C11H6AgNO4 (P-1): theory against experiment

Volume. Calculations give 9.81 Å³/atom with r²SCAN+rVV10. Experiment gives 10.33 Å³/atom (293 K, diffraction).